r2SCAN run on MnFe2Si (space group P4/mmm) finished: net spin moment = 1.81 μB/atom [experiment: MnFe2Si (Fm-3m): saturation moment per atom = 0.55 μB (polycrystal, 3 K, vibrating sample magnetometry)]
HSEsol run on MnSeS (space group P3m1, No. 156), 1:1 superlattice finished: net spin moment = 1.00 μB/atom
HSE06 run on HfCo4Zn (space group F-43m, No. 216) (remark: doubtful) finished: net spin moment = 1.09 μB/atom
TPSSh run on KGdSe2 (space group R-3m, No. 166) finished: net spin moment = 1.75 μB/atom
PBEsol run on ordered Zr0.5Ti0.5MnCo (space group P-4m2, No. 115), 2:2 superlattice finished: net spin moment = 0.37 μB/atom
r2SCAN+rVV10 run on FeCl2, 2D sheet, bilayer, 0° twist, Cl over deeper-lying Cl finished: net spin moment = 1.33 μB/atom
WC run on TiCo (space group Pm-3m, No. 221) (remark: doubtful) finished: net spin moment = 0.39 μB/atom
r2SCAN run on MnCoFe2 (space group P4/mmm, No. 123), 4:4 superlattice finished: net spin moment = 2.06 μB/atom
r2SCAN run on Mn2FeNi (space group Cmmm, No. 65) finished: net spin moment = 2.15 μB/atom
PBEsol run on ordered Fe2In0.5Ga0.5 (space group P-3m1, No. 164), 1:1 superlattice finished: net spin moment = 1.49 μB/atom
HSE06 run on LaCo (space group P63/mmc) (remark: doubtful) finished: net spin moment = 0.27 μB/atom
LDA+U+SOC run on LaPrS2Cl2 (space group P4mm, No. 99), 1:1 superlattice finished: net spin moment = 0.32 μB/atom